Calculated properties

[HSE06@PBE] GeC [P63/mmc, No. 194], atomically thin sheet, 4-layer slab: calculated smallest direct gap = 1.278 eV
[HSE06@PBE] WSeTe [P-3m1, No. 164], atomically thin sheet, 2-layer slab: calculated smallest direct gap = 1.916 eV
[HSE06@PBE] ZnGa2S4, (101)-oriented film, thickness ≈ 9 Å, indices referred to the ordered cell, Te substituted for the outermost S: calculated smallest direct gap = 2.407 eV
[HSE06@PBE] Cd2ZnTe3 [Imm2, No. 44], (010) surface plane, slab thickness = 20.2 Å: calculated smallest direct gap = 1.902 eV
[PBE] ScAlO3 [C2/m], (001) surface, 17.3 Å film: calculated smallest direct gap = 3.412 eV
[HSE06@PBE] 3C-SiC [F-43m], (110) surface, 4.6 Å film, hydrogen-capped: calculated smallest direct gap = 3.870 eV; vs measured: bulk SiC (3C, F-43m): smallest direct gap 6.0 eV (298 K)
[PBE+D3(BJ)] LaTeF [P4/nmm, No. 129], (100) surface plane, slab thickness = 10.6 Å: calculated smallest direct gap = 1.288 eV
[HSE06@PBE] chalcopyrite CdSiAs2: calculated smallest direct gap = 1.028 eV; vs measured: band gap 1.55 eV (chalcopyrite)
[HSE06@PBE] BaSeS [Cc, No. 9], (010) surface plane, slab thickness = 9.6 Å: calculated smallest direct gap = 2.300 eV
[PBE] rock-salt ScN [Fm-3m, No. 225], (001) surface plane, slab thickness = 8.9 Å (remark: doubtful: the gap is so narrow that the bands may be crossed or inverted): calculated smallest direct gap = 0.053 eV; vs measured: bulk ScN (rock-salt, Fm-3m): smallest direct gap 2.1 eV
[rev-vdW-DF2] Sb2Ge3O9 [P63/m]: calculated smallest direct gap = 3.136 eV
[PBEsol] quartz-type GeO2, (0001) surface plane, slab thickness = 13.3 Å: calculated smallest direct gap = 3.450 eV; vs measured: bulk GeO2 (hexagonal, quartz type, P3121): band gap 6.6 eV
[HSE06] PbAs2O6 [P-31m, No. 162], (11-20) surface plane, slab thickness = 7.5 Å: calculated smallest direct gap = 4.375 eV
[r2SCAN+rVV10] HgSO4 [Pmn21], sheet, 1 layer: calculated smallest direct gap = 2.966 eV
[LDA] KSnAs [P63mc, No. 186]: calculated smallest direct gap = 0.427 eV
[rev-vdW-DF2] r-BN [R3m, No. 160], atomically thin sheet, 4-layer slab: calculated smallest direct gap = 4.230 eV; vs measured: BN (hexagonal (h-BN), P63/mmc): smallest direct gap 6.45 eV (film, doped, 300 K, photocurrent excitation spectroscopy)
[r2SCAN] Cd2HgSTe2 [Imm2, No. 44], (010) surface plane, slab thickness = 4.5 Å: calculated smallest direct gap = 1.372 eV
[HSE06@PBE] θ-Al2O3 [C2/m], (001) surface, 21.9 Å film: calculated smallest direct gap = 4.709 eV; vs measured: bulk Al2O3 (α, R-3c): band gap 8.8 eV (direct)
[HSE06@PBE] MoSTe [Cm, No. 8], atomically thin sheet, 2-layer slab: calculated smallest direct gap = 1.599 eV
[HSE06@PBE] InGa5P3As3 [P31m, No. 157], (10-10) surface plane, slab thickness = 12.0 Å: calculated smallest direct gap = 1.930 eV
[HSE06] reidite (ZrSiO4) [I41/a]: calculated smallest direct gap = 6.060 eV
[HSE06@PBE] Nb2SeS3Br4 [Cm, No. 8]: calculated smallest direct gap = 2.049 eV
[HSEsol] ordered Hf0.5Zr0.5Se2 [C2/m, No. 12] (remark: doubtful: the step to a band edge, which was taken from another method's bands, may not hold here): calculated smallest direct gap = 0.709 eV
[HSE06@PBE] InGaAlAs3 [P3m1, No. 156], (11-20) surface plane, slab thickness = 6.2 Å: calculated smallest direct gap = 1.315 eV
[HSE06] Al2NP [R3m, No. 160]: calculated smallest direct gap = 0.168 eV
[HSE06@PBE] KAlMo2O8 [P-3m1, No. 164], (10-10) surface plane, slab thickness = 4.9 Å: calculated smallest direct gap = 2.119 eV
[HSE06@PBE] TlGaTe2 [I4/mcm], (101) surface, 7.9 Å film: calculated smallest direct gap = 1.637 eV
[HSE06] Na3I2Br [P-6m2], (11-20) surface, 6.5 Å film: calculated smallest direct gap = 4.517 eV
[PBE] monoclinic InGaO3 [C2/m, No. 12], (100) surface plane, slab thickness = 19.0 Å: calculated smallest direct gap = 1.853 eV; vs measured: bulk InGaO3 (β-Ga2O3 type, C2/m): band gap 3.3 eV (approximate)
[HSE06] In4GaPAs4 [I-4m2], (100) surface, 4.2 Å film: calculated smallest direct gap = 1.946 eV
[HSE06] ordered Hf0.5Ti0.5O2 [P2/c, No. 13], (001) surface plane, slab thickness = 5.1 Å: calculated smallest direct gap = 4.523 eV
[GLLB-SC] ordered SnSe0.5Te0.5 [P21/m, No. 11]: calculated smallest direct gap = 1.101 eV